## chalcopyrite CuBS₂, substitutional Co on the Cu site, 1 in 8
PBEsol results
substitution energy: 0.9 eV

## BaMg3 (P63/mmc), (0001) surface, 8.0 Å film
r2SCAN results
remark: doubtful: the cell, or its vacuum, may be too small for this result
surface energy: 0.5 J/m²

## zirconium vanadium iodide (ZrVI₆) (P-31m, #162), substitutional Se on the I site, 1 in 18
r²SCAN+D3(BJ) results
remark: not the ground state
substitution energy: 0.9 eV

## Ti-Ni compound TiNi₄ (I4/m, #87), (110) face, 4.0 Å film
PBEsol results
work function: 4.7 eV

## L12 Ni₃Pt, substitutional Si on the Ni site, 1 in 24
PBEsol results
substitution energy: -1.7 eV

## Pd2NiTe2 (Ibam)
r2SCAN results
lattice constant a: 6.359 Å
lattice constant b: 11.44 Å
lattice constant c: 5.131 Å
density: 9.370 g/cm³
mean distance to the nearest neighbour: 2.573 Å
shortest distance between two atoms: 2.520 Å
observed: a = 6.311, b = 11.247, c = 5.167 Å (powder X-ray diffraction, on the paper's own axes)

## yttrium scandium aluminum nitride (Y₆ScAlN₈) (P2/m, #10), neutral Sc interstitial, 32-atom cell, from the pure elements
HSE06 results
remark: doubtful: it includes the strain energy of another functional's geometry
formation energy: 0.7 eV

## V-Mo compound V₆Mo (R-3, #148), (11-20) face, 16.7 Å film
HSE06 results
work function: 4.1 eV